Simulation summary

Compound  Space group  Case  Method  Remark  Result  expt.
trigonal Ru₂IrO₆  P3̄m1, no. 164  (0001) facet, film thickness 8.2 Å  r2SCAN  -  mean distance to the nearest neighbour 2.074 Å; distance between the film's outermost nuclei 6.886 Å; shortest distance between two atoms 2.045 Å  -
monoclinic SrOsO₃  C2/m, no. 12  (001) facet, film thickness 8.2 Å  LDA  -  electron affinity 3.87 eV  -
tetragonal Ti₄FeZn  P4/mmm, no. 123  -  PBEsol  without LO-TO splitting  top optical phonon 340 cm-1  -
hexagonal SnGe  P6₃mc, no. 186  (101̄0) facet, film thickness: 15.0 Å, termination: H  HSE06  -  electron affinity 3.90 eV  -
cubic Mg₂Si (magnesium silicide)  Fm3̄m, no. 225  -  r2SCAN  -  lattice constant a 6.328 Å; density 2.010 g/cm³; mean distance to the nearest neighbour 2.740 Å; mean distance from Mg to its 4 nearest neighbours 2.740 Å  a = 6.338 Å, density 1.998 g/cm³ (antifluorite)
MgGaAs  C2  (001) surface, 15.0 Å film  rVV10  doubtful: the cells may differ in a second way, such as a distortion that only some of them made, so their differences needn't come from the stated change  surface energy 0.43 J/m2  -
t-hafnia  -  (100) facet, film thickness 7.1 Å  optB88-vdW  doubtful: the cells may differ in a second way, such as a distortion that only some of them made, so their differences needn't come from the stated change  computed band gap 3.91 eV  bulk HfO2 (phase not stated): band gap 5.68 eV (approximate value)
monoclinic CaMgAuIn  C2/m, no. 12  (110) facet, film thickness 8.2 Å  PBEsol  -  surface energy 1.01 J/m2  -
monoclinic Y₆C₂NTe₃  C2/m, no. 12  (010) facet, film thickness 16.9 Å  SOGGA  -  density of states within about 0.2 eV of the Fermi level 0.348 states/eV per atom  -
rhombohedral RbLaSe₂  R3̄m, no. 166  -  r2SCAN+D3(BJ)  -  computed band gap 2.63 eV  -
tetragonal ErTiSi  P4/nmm, no. 129  -  r2SCAN+SOC  -  net moment 1.17 μB/atom  -
monoclinic TaOCl₂Br  C2/m, no. 12  Te-for-Cl substitution (Te_Cl) (2-fold site), 1/12 substitution  rVV10  -  net spin moment of the cell 1 μB; largest spin moment on one atom 0.563 μB  -
trigonal PdAuNiSn₂  P3m1, no. 156  Sb-for-Sn substitution (Sb_Sn) (next to 3 Ni and 3 Pd), 1/12 substitution  PBEsol  -  substitution energy 0.37 eV  -
rhombohedral Cs₂RbK₂LiBi₂  R3m, no. 160  -  PBEsol  -  volume 41.9 Å³/atom  -
trigonal PdF₃ (palladium(II,IV) fluoride)  P321, no. 150  -  HSE06  doubtful: it includes the strain energy of another functional's geometry  energy of formation -1.23 eV/atom  PdF3 (R-3): formation enthalpy -482 kJ/mol
tetragonal Ca₂AuGa  P4/mmm, no. 123  neutral Ga vacancy (V_Ga), supercell size: 32 atoms  PBEsol  -  density of states within about 0.4 eV of the Fermi level 0.584 states/eV per atom  -
orthorhombic BaTiO₃ (BTO)  Amm2, no. 38  Cd-for-Ti substitution (Cd_Ti), 25% Cd substitution  SCAN+rVV10  -  largest spin moment on one atom 0.188 μB  -
Cd2Hg3Te5  Imm2  (100) surface, 6.9 Å film  PBEsol+D3  doubtful: it includes the strain energy of another functional's geometry  surface energy 0.43 J/m2  -
tetragonal K₂LaReN₄  I4̄, no. 82  (100) facet, film thickness 9.1 Å  r2SCAN  -  ionization energy 4.42 eV  -
monoclinic Nb₂VSe₄  C2/m, no. 12  -  LDA  not the ground state  net moment 0.31 μB/atom  -
cubic LiTcF₆  Fm3̄m, no. 225  -  r2SCAN  -  lattice constant a 7.718 Å  -
orthorhombic RuAl₂  Fddd, no. 70  -  optB88-vdW  -  computed gap between filled and empty levels 0.141 eV  -
tetragonal YHf₄Co₅  P4/mmm, no. 123  (101) facet, film thickness 9.2 Å  HSE06  -  work function 3.64 eV  -
B2 rhodium aluminide  -  Zn-for-Rh substitution (Zn_Rh), 1/32 substitution  r2SCAN  doubtful  substitution energy 2.71 eV  -
cubic Ti₄Au₄AlTl₃  P4̄3m, no. 215  -  HSE06  -  elastic Debye temperature 241.7 K  -
cubic NbIrCu₄  F4̄3m, no. 216  Pd-for-Cu substitution (Pd_Cu), 1/16 substitution  PBEsol  -  substitution energy 0.25 eV  -
Fe2Al  I41/amd  (001) surface, 16.7 Å film  PBEsol+SOC  -  surface energy 1.90 J/m2  -
orthorhombic YAuGe  Cmcm, no. 63  -  r2SCAN  -  density 9.303 g/cm³; mean distance to the nearest neighbour 2.737 Å; mean distance from Y to its 12 nearest neighbours 3.180 Å  -
orthorhombic CaMgNi₂In₄  Amm2, no. 38  -  PET-OMat-S (machine-learned potential)  without LO-TO splitting  top optical phonon 199 cm-1  -
Cs2Li2HfSe4  C222  Rb substituting for Cs, 1 in 8  PBEsol  -  substitution energy 0.18 eV  -
fluorite urania  -  -  PBEsol  doubtful  density of states within about 0.4 eV of the Fermi level 1.484 states/eV per atom; spin polarisation near the Fermi level 86.43 %  -
orthorhombic Pd₂Ge₃  Pnma, no. 62  (001) facet, film thickness 6.3 Å  PBEsol  -  density of states within about 0.2 eV of the Fermi level 0.505 states/eV per atom  -